Calculated properties

MACE-MPA-0+D3(BJ) (machine-learned potential) gives cubic MgPbHfTiO6 (No. 216) a formation energy per atom of -2.7 eV atom⁻¹.

GGA-PBE gives a sheet of HfTeS2 a formation energy per atom of -1.0 eV atom⁻¹.

r²SCAN gives tetragonal Y2O3 (No. 132) a formation energy per atom of -3.6 eV atom⁻¹. As measured, Y2O3 (Ia-3) has a formation enthalpy of -1907 kJ/mol (298 K).

vdW-DF predicts that Ag4NCl (P-6m2) (remark: doubtful: it includes the strain energy of another functional's geometry) has a formation energy per atom of 0.6 eV atom⁻¹.

PBE+D3(BJ) predicts that trigonal ordered InSe0.75S0.25 (No. 156) has a formation energy per atom of -0.5 eV atom⁻¹.

r²SCAN predicts that rhombohedral LuAl3O6 (No. 146) has a formation energy per atom of -3.4 eV atom⁻¹.

MACE-MPA-0 (machine-learned potential) gives monoclinic LaNbO4 (No. 13) a formation energy per atom of -3.3 eV atom⁻¹.

GGA-PBE gives rhombohedral Sn3Ge2Si9 (No. 160) a formation energy per atom of 0.1 eV atom⁻¹.

SevenNet-0 (machine-learned potential) predicts that orthorhombic ordered Sn0.5Ge0.5OS (No. 65) has a formation energy per atom of -0.8 eV atom⁻¹.

MACE-MPA-0+D3(BJ) (machine-learned potential) gives rhombohedral ordered Mg0.5Zn0.5O (No. 166) (R-3m ordering, 38% unlike pairs) a formation energy per atom of -2.2 eV atom⁻¹.

MACE-MPA-0 (machine-learned potential) predicts that tetragonal MgAl2TiO6 (No. 123) has a formation energy per atom of -2.5 eV atom⁻¹.

SCAN gives cubic ordered GaSb0.25P0.75 (No. 215) (remark: doubtful: it includes the strain energy of another functional's geometry) a formation energy per atom of -0.3 eV atom⁻¹.

revTPSS predicts that monoclinic NiAgIn2 (No. 10) (remark: doubtful: it includes the strain energy of another functional's geometry) has a formation energy per atom of -0.1 eV atom⁻¹.

PET-OMat-S (machine-learned potential) predicts that a sheet of ZrSnS4 has a formation energy per atom of -0.9 eV atom⁻¹.

SevenNet-0 (machine-learned potential) predicts that tetragonal Fe2Co3Ni3 (No. 115) has a formation energy per atom of 0.0 eV atom⁻¹.

GGA-PBE predicts that KBe2BO3Cl2 (R32) has a formation energy per atom of -2.4 eV atom⁻¹.

r²SCAN predicts that hexagonal SiC (No. 194) has a formation energy per atom of 0.5 eV atom⁻¹. In experiments on SiC (F-43m), the formation enthalpy is -73.1 kJ/mol, or -0.379 eV per atom (give or take 0.033, at 298 K).

PET-MAD-S 1.6 (machine-learned potential) gives LaCu2 (P6/mmm) a formation energy per atom of -0.2 eV atom⁻¹.

WC gives C40 TaSi2 (No. 180) a formation energy per atom of -0.5 eV atom⁻¹. Experiment gives it a formation enthalpy of -119.3 kJ/mol, or -0.4122 eV/atom (298 K).

DFT-LDA predicts that hexagonal DyY (No. 187) has a formation energy per atom of 0.0 eV atom⁻¹.

RPBE gives rhombohedral B13Ge2 (No. 166) a formation energy per atom of 0.3 eV atom⁻¹.

GGA-PBE predicts that cubic Li2PtGa (No. 216) has a formation energy per atom of -0.6 eV atom⁻¹.

GGA-PBEsol predicts that orthorhombic Mn2RuPtSb2 (No. 31) has a formation energy per atom of 0.0 eV atom⁻¹.

GGA-PBE predicts that trigonal ordered Cd0.25Hg0.25Zn0.5S (No. 156) (P3m1 ordering, 30% unlike pairs) (remark: doubtful: it includes the strain energy of another functional's geometry) has a formation energy per atom of -0.6 eV atom⁻¹.

r²SCAN predicts that hexagonal TaSiC2 (No. 186) (remark: doubtful: it includes the strain energy of another functional's geometry) has a formation energy per atom of 0.0 eV atom⁻¹.

PBE+D3(BJ) predicts that Zn2Al2S5 (P-3m1) has a formation energy per atom of -0.9 eV atom⁻¹.

GGA-PBE gives orthorhombic TiTaNb5Ru7 (No. 38) a formation energy per atom of -0.3 eV atom⁻¹.

GGA-PBE gives orthorhombic Zn5Hg2SeTe6 (No. 44) a formation energy per atom of -0.4 eV atom⁻¹.

r²SCAN gives cubic Pb2BiTaO6 (No. 225) (remark: doubtful: it includes the strain energy of another functional's geometry) a formation energy per atom of -1.8 eV atom⁻¹.

GGA-PBE gives monoclinic ordered CaI0.25Br1.75 (No. 8) (remark: doubtful: it includes the strain energy of another functional's geometry) a formation energy per atom of -2.1 eV atom⁻¹.

r²SCAN predicts that trigonal B2AlAsSb2 (No. 156) (remark: doubtful: it includes the strain energy of another functional's geometry) has a formation energy per atom of 0.1 eV atom⁻¹.

GGA-PBEsol gives Pb3HfNb2O9 (Cmmm) a formation energy per atom of -2.3 eV atom⁻¹.